DFT (PBE) predicts that orthorhombic GeHf₂O₆ (space group C222) (P = 0.5 GPa) (remark: doubtful) has a m_h* (harmonic average over directions) of 2.810 m₀. MACE-MPA-0 (machine-learned potential) gives trigonal ordered Mg₀.₅Zn₀.₅O (space group P3m1) (under biaxial strain of +2% in the (0001) plane) an E_strained − E_unstrained of 6.001 meV/atom and a ⟨σ_∥⟩ (tension positive) of 3.708 GPa. DFT (PBE) predicts that monoclinic Fe₃OsB₄ (space group Pm) (under biaxial strain of +2% in the (001) plane, other dimensions fixed) has an avg. NN distance r_NN of 2.000 Å, a shortest Os–X distance (X in the first shell) of 2.211 Å and a d_max from Os to its first coordination shell of 2.282 Å. DFT (PBEsol) gives trigonal NiMnCo (space group P3m1) (at the lattice parameters of CoPtNi) a ρ_0 × λ (∥ c) of 11.59 10⁻¹⁶ Ω m². PET-OMat-S (machine-learned potential) gives monoclinic AlGa₅N₆ (space group Cm) (remark: without LO-TO splitting) a top zone-centre optical mode of 704 cm⁻¹. WC gives a sheet of zirconium disulphide (remark: without LO-TO splitting) a top zone-centre optical mode of 342 cm⁻¹. DFT (PBE) predicts that tetragonal ordered Hf₀.₅Zr₀.₅O₂ (space group P4̄m2) (under biaxial strain of +2.4% in the (100) plane) has an E_strained − E_unstrained of 8.545 meV/atom and a ⟨σ_∥⟩ (tension positive) of 4.759 GPa. DFT (PBEsol) gives half-Heusler CoNbSb (under biaxial strain of +2.4% in the (001) plane, other dimensions fixed) a ⟨v_F⟩ of 1.945 10⁵ m/s, an E_strained − E_unstrained of 22.72 meV/atom and a ⟨σ_∥⟩ (tension positive) of 8.524 GPa. DFT (PBEsol) gives trigonal ordered Sn₀.₂₅Si₀.₇₅C (space group P3m1) (under biaxial strain of +3% in the (0001) plane) an a of 3.291 Å, a unit cell dimension c of 10.47 Å, a crystallographic density D_x of 4.245 g/cm³, an avg. NN distance r_NN of 1.921 Å, a shortest Si–X distance (X in the first shell) of 1.861 Å and a d_max from Si to its first coordination shell of 1.991 Å. DFT (PBE) predicts that a sheet of TaW2S5Se has an avg. NN distance r_NN of 2.441 Å, an out-of-plane distance between the outermost atoms of 3.309 Å, an a of 3.273 Å, a b-axis length of 17.01 Å and an average W-site bond length (6 nearest neighbors) of 2.457 Å. SevenNet-0+D3(BJ) (machine-learned potential) gives tetragonal Sn₂HfBa₃O₉ (space group P4/mmm) a shear modulus (VRH average) of 90.35 GPa, a Hill-averaged Young's modulus of 225.4 GPa, a Poisson's ratio ν_H in the Hill approximation of 0.247, an isotropic aggregate V_P of 6.016 km/s, a polycrystalline shear wave velocity of 3.487 km/s and a θ_D from the mean sound velocity of 472.7 K. rev-vdW-DF2 predicts that orthorhombic ordered SnS₀.₂₅Se₀.₇₅ (space group Pmm2) (at the lattice parameters of Zn₄SSe₃) has a density of states N(E) averaged over approximately E_F ± 0.2 eV of 0.409 states/eV per atom. DFT (PBEsol) gives β-tellurium(VI) oxide (+2.25% shear deformation between [0001] and [112̄0]) a lowest zone-centre optic mode frequency (negative when imaginary) of 196.8 cm⁻¹. DFT (PBE) predicts that Ge5Si9 (space group R3m) has a CBM effective mass of 0.27 m₀. DFT (PBEsol) predicts that rhombohedral Li₂GeMoO₆ (space group R3̄) (+4.5% shear deformation between [112̄0] and [11̄00]) has a lowest zone-centre optic mode frequency (negative when imaginary) of 102.5 cm⁻¹, an ε_∞ (isotropic average) of 6.197 and a zero-frequency electronic refractive index (directional average) of 2.489. DFT (PBEsol) gives MoNbAg2Al4 (space group Pmm2) (-2.4% biaxial strain in the (100) plane) a d_max from Ag to its first coordination shell of 2.897 Å and an ε_zz (z normal to the (100) plane) of 2.950 %. DFT (PBE) gives orthorhombic calcium carbonate (space group Pnma) (under biaxial strain of +2.4% in the (001) plane, other dimensions fixed) (remark: doubtful) a m_h* (harmonic average over directions) of 3.126 m₀. PBE+SOC predicts that cubic lead(II) metasilicate (space group Pm3̄m) (under biaxial strain of +1.6% in the (111) plane, other dimensions fixed) has a CBM effective mass of 0.26 m₀. HSE06 hybrid DFT gives Sc4In3YN8 (space group Pm) (-1.6% biaxial strain in the (001) plane) a calculated minimum direct band gap of 1.983 eV. PET-OMAD-S (machine-learned potential) predicts that Li4Au2GePb (space group R3m) has a lowest zone-centre optic mode frequency (negative when imaginary) of 39.02 cm⁻¹. PET-OMAD-S (machine-learned potential) predicts that rhombohedral ordered AlP₀.₅As₀.₅ (space group R3m) has an average volume per atom of 21.6 Å3/atom. RPBE gives cubic PbSc₃C (space group Pm3̄m) an average volume per atom of 19.6 Å3/atom. rev-vdW-DF2 predicts that monoclinic ordered GeS₀.₁₂₅Se₀.₈₇₅ (space group Pm) (under biaxial strain of +3% in the (001) plane) has an average volume per atom of 24.3 Å3/atom. DFT (PBEsol) predicts that tetragonal Pd₃Pt₃Fe₂ (space group P4mm) (at the lattice parameters of Fe₂Pt₃Ni₃) has an avg. NN distance r_NN of 2.582 Å and an average Pd-site bond length (12 nearest neighbors) of 2.603 Å. PBE+D3(BJ) predicts that hexagonal ZrMoS₄ (space group P6̄m2) (at the lattice parameters of MoReS₄) (remark: doubtful) has a density of states N(E) averaged over approximately E_F ± 0.2 eV of 0.196 states/eV per atom. DFT (PBE) gives tetragonal InKSe₂ (space group I4̄2d) (under biaxial strain of +2% in the (001) plane) an average volume per atom of 34.6 Å3/atom. Experimentally, unstrained InKSe2 (C2/c) has a volume of 31.17 Å³/atom (diffraction). DFT (PBE) predicts that Ta2O5 (space group Pmm2) has a calculated minimum direct band gap of 2.829 eV. Measurements on Ta2O5 (Amm2) find a band gap of 4.0 eV (powder, diffuse reflectance). DFT-LDA predicts that ZrTiSiGe (space group Pm) has a calculated bandgap energy of 0.00 eV. AM05 predicts that cubic PbTiCa₂O₆ (space group Fm3̄m) has a calculated bandgap energy of 2.20 eV. DFT (PBEsol) predicts that Suzuki-type MgLi₆Cl₈ has a CBM effective mass of 0.42 m₀. r2SCAN meta-GGA predicts that tetragonal Ru₂BaSrO₆ (space group P4/mmm) (remark: doubtful) has a density of states N(E) averaged over approximately E_F ± 0.2 eV of 0.243 states/eV per atom and a highest spin magnetic moment among all atomic sites of 1.452 μB. MACE-MPA-0 (machine-learned potential) predicts that Nb2BAs (space group P63/mmc) (remark: without LO-TO splitting) has a top zone-centre optical mode of 485 cm⁻¹.